Q: What does DFT (r2SCAN) give for URuGa5 [P4/mmm] (remark: not the ground state; doubtful)?
A: The formation energy per atom is -0.42 eV atom⁻¹.

Q: What does EAM (force field) give for Ag2CuAl5 [Cmmm] (-0.75% (010) biaxial strain)?
A: The energy relative to the unstrained structure is 0.662 meV atom⁻¹ and the average in-plane stress (σ_xx + σ_yy)/2 (tensile > 0) is -0.883 GPa.

Task: estimate the DFT-PBEsol result for AgAlS2 [Amm2].
Answer: optical reflectance for 589 nm light 23.63 %, refractive index at 589 nm 2.866, extinction coefficient at 589 nm 0.253, refractive index at 193 nm 2.377 and extinction coefficient at 193 nm 1.959
Experimentally, AgAlS2 (chalcopyrite, I-42d) has a refractive index of 2.3.

Task: estimate the DFT (r2SCAN) result for luzonite (Cu3AsS4).
Answer: strong optical absorption onset E_onset at 10 μm⁻¹ 0.781 eV, optical reflectance for 589 nm light 29.77 %, refractive index at 589 nm 3.105, extinction coefficient at 589 nm 0.913, refractive index at 193 nm 2.430 and extinction coefficient at 193 nm 1.270
In the lab, Cu3AsS4 (enargite, Pmn21) shows a refractive index of 3.14 (greatest principal value).

Task: estimate the hybrid DFT (HSE06) result for CoPd4In3 [P2/m] (+1.6% (001) biaxial strain).
Answer: magnetic moment 0.00 μB per atom

Q: What does PET-OMAD-S (machine-learned potential) give for Cu2AuAl [P4/mmm] (fixed Pd2AuAl cell)?
A: The elastic stiffness c11 is 121.2 GPa, the elastic stiffness c12 is 73.86 GPa, the elastic stiffness c13 is 88.97 GPa, the elastic stiffness c33 is 74.82 GPa and the elastic stiffness c44 is 45.76 GPa.

Task: estimate the DFT (r2SCAN) result for PdAgCuO4 [Imma] (-1% (001) biaxial strain).
Answer: a 5.552 Å, b 6.115 Å, c 9.693 Å, theoretical density 6.899 g cm⁻³, average nearest-neighbour interatomic distance 1.987 Å and minimum first-shell distance around Cu 1.910 Å

Task: estimate the vdW-DF result for alpha-N [Pa-3] (applied [001]–[110] shear of +1.5%) (remark: doubtful).
Answer: harmonic average of the effective mass of holes over crystal directions 8.030 m_0

Q: What does DFT-PBEsol give for Ru4IrCoSi2 [P-4m2]?
A: The mean density of states in a window of roughly ±0.2 eV centred on E_F is 1.020 states/eV per atom, the spin polarisation of the electronic states near the Fermi level is -11.87 %, the largest local spin magnetic moment μ_spin is 0.669 Bohr magnetons, the MAE (positive for easy axis) is -0.001 meV atom⁻¹, the K_MCA (> 0 for an easy axis) is -0.007 MJ/m³ and the local orbital moment on the most magnetic species is 0.063 Bohr magnetons.

Task: estimate the r2SCAN-L result for ZnAl2Se4 [R-3m] (+3% (0001) biaxial strain).
Answer: computed lowest direct band-gap energy E_dir 1.300 eV
In experiments on ZnAl2Se4 (I-4), the band gap is 3.52 eV (at 13 K, by optical spectroscopy, on a single crystal).

Task: estimate the HSE12 result for Li2InNiF8 [Cmmm].
Answer: largest local spin magnetic moment μ_spin 0.922 Bohr magnetons

Q: What does hybrid DFT (HSE06) give for Pt2Mo-type VNi2 [Immm] (applied [010]–[100] shear of +4.5%)?
A: The computed band gap E_g is 0.00 eV.

Task: estimate the hybrid DFT (HSE06) result for RbBrCl2 [R-3m].
Answer: computed lowest direct band-gap energy E_dir 4.067 eV and harmonic average of the effective mass of holes over crystal directions 2.300 m_0

Task: estimate the DFT-PBEsol result for ZrPt2Cu [I4/mmm].
Answer: formation energy per atom -0.84 eV atom⁻¹

Task: estimate the rev-vdW-DF2 result for trippkeite (CuAs2O4) (+1.5% (110) biaxial strain) (remark: doubtful).
Answer: electron effective mass m* 3.37 m_0

Task: estimate the PBEsol+DMFT result for Mn3Ir [I4/mmm] (+1.2% (001) biaxial strain).
Answer: computed band gap E_g 0.00 eV
Experiment gives unstrained Mn3Ir (L12 (AuCu3 type), Pm-3m) a band gap of 0 eV (metallic, no gap).

Task: estimate the DFT (r2SCAN) result for BaMg2Ag4 [I4/mmm].
Answer: optical reflectance for 589 nm light 72.56 %, refractive index at 589 nm 1.394, extinction coefficient at 589 nm 3.820, refractive index at 193 nm 0.893 and extinction coefficient at 193 nm 1.280

Task: estimate the DFT-PBEsol result for TiCo4Al3 [P4/mmm] (+1.2% (110) biaxial strain).
Answer: mean density of states in a window of roughly ±0.2 eV centred on E_F 0.588 states/eV per atom, energy relative to the unstrained structure 3.380 meV atom⁻¹ and average in-plane stress (σ_xx + σ_yy)/2 (tensile > 0) 4.133 GPa

Q: What does DFT (r2SCAN) give for Ta2Nb2SiC2 [R3m] (+1.2% (0001) biaxial strain)?
A: The strain component in the direction normal to (0001) is -1.436 %.

Task: estimate the DFT-PBEsol result for MgLu2O4 [Cmce].
Answer: atomic volume 11.8 Å3/atom

Task: estimate the rVV10 result for CBrN [P4/nmm] (1 GPa).
Answer: lowest zone-center optical phonon frequency (negative if imaginary) 75.30 1/cm

Q: What does DFT (r2SCAN) give for Cd2Mg5S4Se3 [R3m]?
A: The formation energy per atom is -1.33 eV atom⁻¹.

Q: What does hybrid DFT (HSE06) give for AgCu [P4/mmm] (uniaxially strained by +1% along [100]) (remark: doubtful)?
A: The average band velocity magnitude at E_F is 15.34 10⁵ m/s.

Q: What does HISS give for RhCoNi2Pt2 [Cm]?
A: The mean density of states in a window of roughly ±0.2 eV centred on E_F is 0.339 states/eV per atom, the spin polarisation of the electronic states near the Fermi level is -36.78 % and the largest local spin magnetic moment μ_spin is 2.393 Bohr magnetons.

Task: estimate the DFT-PBEsol result for Ga4Al3NAs6 [R3m].
Answer: formation energy per atom -0.29 eV atom⁻¹

Task: estimate the DFT (r2SCAN) result for Co2B3 [P63/mmc].
Answer: atomic volume 7.9 Å3/atom

Q: What does SevenNet-l3i5 (machine-learned potential) give for Sc4FeCo3 [P4/mmm] (remark: without LO-TO splitting)?
A: The highest optical phonon frequency at Γ is 290 1/cm.

Task: estimate the DFT-PBEsol result for β-UCdO4 (uniaxially strained by +0.8% along [001]).
Answer: atomic volume 14.1 Å3/atom
When unstrained UCdO4 (Cmmm) is measured, the volume is 14.09 Å³/atom (diffraction).

Task: estimate the SevenNet-l3i5 (machine-learned potential) result for Mn2FeAl5 [Amm2].
Answer: formation energy per atom -0.25 eV atom⁻¹

Task: estimate the DFT-PBEsol result for Mg3ZnSe2Te2 [Pmm2] (remark: without LO-TO splitting).
Answer: highest optical phonon frequency at Γ 290 1/cm

Task: estimate the PET-MAD-S 1.6 (machine-learned potential) result for Ca2HfZrSb4 [P2/m].
Answer: formation energy per atom -0.95 eV atom⁻¹

Task: estimate the PET-MAD-S 1.6 (machine-learned potential) result for Mo2O3 [R-3c] (uniaxially strained by -1% along [11-20]).
Answer: energy relative to the unstrained structure 0.713 meV atom⁻¹ and uniaxial stress (tension positive) -2.349 GPa